DFT results

Crystal & Space group & Case & Theory & Remark & Result & lab value \\
\hline
VOCl & - & sheet & HSE06 & - & largest on-site spin moment 1.870 Bohr magnetons & - \\
1T-Li2NiO2 & - & 120° spiral magnetic order & PBEsol & - & largest on-site spin moment 1.507 Bohr magnetons; energy measured from the state obtained with initially parallel spins 39.78 meV per Ni atom & - \\
trigonal Sn2NiF6 & P-3 & opposite spins on successive (0001) layers & r2SCAN+rVV10 & - & largest on-site spin moment 1.748 Bohr magnetons; E − E(FM start) -0.06 meV per Ni atom & - \\
tetragonal UAuSb2 & P4/nmm & (001) biaxial strain, ε = +3% & HSE06 & doubtful: the result may have an error that comes from the set-up or the analysis & largest on-site spin moment 2.275 Bohr magnetons & - \\
orthorhombic Ga2CrTeO8 & Cmmm & at the lattice parameters of In2CrTeO8 & r2SCAN & - & largest on-site spin moment 2.300 Bohr magnetons & - \\
tetragonal Cu2ZnVS4 & I-4 & - & HSE06 & - & largest on-site spin moment 1.172 Bohr magnetons & - \\
orthorhombic CoC4N2H4Br2 & Cmmm & - & r2SCAN+rVV10 & - & largest on-site spin moment 0.986 Bohr magnetons & - \\
KMoBr6 & R-3m & - & r2SCAN & - & largest on-site spin moment 0.954 Bohr magnetons & - \\
rhombohedral RbCrSe2 & R-3m & parallel magnetic moments & TASK & - & largest on-site spin moment 3.185 Bohr magnetons & - \\
MoTlOF2 & P4/mmm & - & LAK & doubtful & largest on-site spin moment 1.632 Bohr magnetons & - \\
cubic NbMnFeGa & P-43m & - & HISS & - & largest on-site spin moment 3.961 Bohr magnetons & - \\
Y2ScTiO6 & R-3 & - & B1WC & - & largest on-site spin moment 0.776 Bohr magnetons; median optical transition energy 9.301 eV & - \\
O & P41212 & - & PBEsol+D3 & - & largest on-site spin moment 1.000 Bohr magnetons & - \\
Mn7CuN2 & P4/mmm & - & HSE06 & - & largest on-site spin moment 4.061 Bohr magnetons & - \\
tetragonal Mn2CuGe & P4/mmm & 90° spiral magnetic order & PBEsol & - & largest on-site spin moment 2.512 Bohr magnetons; relative total energy (ferromagnetic start = 0) 62.68 meV per Mn atom & - \\
CmO2 & Fm-3m & -1% biaxial strain in the (111) plane & PBEsol+U & - & largest on-site spin moment 6.442 Bohr magnetons & - \\
RbFeO6I & P312 & at 10 GPa & HLE17 & - & largest on-site spin moment 1.919 Bohr magnetons & - \\
Ru2Ir9Co & P4/mmm & +1% biaxial strain in the (100) plane, other dimensions held & r2SCAN & doubtful & largest on-site spin moment 1.981 Bohr magnetons & - \\
RuF2Cl2 & Cmmm & on the lattice of RuF2Br2 & HISS & - & largest on-site spin moment 1.409 Bohr magnetons & - \\
Hf4VS8Te2 & P3m1 & - & HSE03 & - & largest on-site spin moment 1.752 Bohr magnetons & - \\
trigonal Sr3HfTiMnO9 & P3m1 & - & PBEsol & - & largest on-site spin moment 2.626 Bohr magnetons & - \\
Sc3FeO6 & Cmc21 & spins alternating (001) planes & MS0 & - & largest on-site spin moment 3.953 Bohr magnetons & - \\
tetragonal CuSnF6 & I4/m & - & PBEsol & - & largest on-site spin moment 0.764 Bohr magnetons & - \\
monoclinic KLiMnO2 & C2/m & FM state & LDA+U & - & largest on-site spin moment 4.439 Bohr magnetons & - \\
hexagonal perovskite cesium vanadium trichloride & - & - & PBEsol & - & largest on-site spin moment 1.727 Bohr magnetons & ordered moment 1.97 μB (for V, neutron diffraction) \\
Sr2CuF6 & Cmce & +0.5% uniaxial strain along [100] & r2SCAN & - & largest on-site spin moment 0.750 Bohr magnetons; E(ε) − E(0) 0.088 meV/atom; uniaxial stress (+ tensile, − compressive) 0.508 GPa & - \\
tetragonal CaCrCoC2 & I-4m2 & two-up, one-down spin sequence & r2SCAN & doubtful & largest on-site spin moment 1.212 Bohr magnetons; relative energy (ferromagnetic start = 0) 11.06 meV per Cr atom & - \\
Rb2VI5Br & I4mm & - & HSE06 & - & largest on-site spin moment 1.174 Bohr magnetons & - \\
rhombohedral Sc2TiBiO6 & R3 & - & LDA & - & largest on-site spin moment 0.542 Bohr magnetons & - \\
LiFeHfTiO6 & R3 & - & HSE06 & - & largest on-site spin moment 4.138 Bohr magnetons & - \\
Na2LiFeH6 & P-3m1 & spins up-up-down & PBEsol & - & largest on-site spin moment 1.094 Bohr magnetons; relative energy ΔE (FM start = 0) 2.384 meV per Fe atom & - \\
tetragonal BaNdV2O5 & P4/mmm & at the lattice parameters of BaNdMn2O5 & MS-B86bl & - & largest on-site spin moment 2.873 Bohr magnetons & - \\